Simulation summary

## Pd5Cd [C2/m, no. 12]
DFT (LDA) results
shear modulus: 56 GPa
Young's modulus: 155 GPa

## Ca2ZnSi2O7 [P-421m]
a hybrid's calculation of manganese's light (HSE06 ΔSCF on r²SCAN+U's structure, scaled to measurement) results
Mn²⁺ emission energy: 2.38 eV

## K2Mn(SO4)F3 [Pbcn]
r²SCAN+U results
largest site-resolved magnetic moment: 3.26 Bohr magnetons
μ_0M_s: 0.00 T
FM stabilisation energy against the most favourable competing order: -15 meV per magnetic atom

## K2Cu2Pt3S8 [C2/m, no. 12]
DFT-HSE06 results
calculated band-gap energy: 1.19 eV

## Rb12Zn17SnS24 [C2, no. 5]
DFT-r2SCAN results
shear modulus: 15 GPa
Young's modulus: 39 GPa

## VZn [Cmme, no. 67], (001)-oriented surface
DFT-r2SCAN results
surface energy: 1.27 J/m^2

## FeCoPt2 [P4/mmm]
DFT-r2SCAN results
largest site-resolved magnetic moment: 3.38 Bohr magnetons
μ_0M_s: 1.28 T
absolute value of the spin polarization at E_F: 34 %
FM stabilisation energy against the most favourable competing order: 23 meV per magnetic atom

## Li4Co5Ge3O16 [P2]
r²SCAN+U results
first-step weight loss due to O2 release: 1.3 %

## V2W8Mo2O35 [P-1, no. 2]
r²SCAN+rVV10 results
cell volume per atom: 13.6 A^3/atom

## orthorhombic CaSnO3
DFT-r2SCAN results
K_0: 166 GPa
expt.: bulk modulus 166 GPa (powder, ultrasonic interferometry)

## Ti2Os3Si [P-3m1, no. 164]
DFT-r2SCAN results
calculated band-gap energy: 0.14 eV

## Pb2Bi2Cu2O4TeSe [Pmma, no. 51], (001)-oriented surface
r²SCAN+rVV10 results
surface energy: 0.21 J/m^2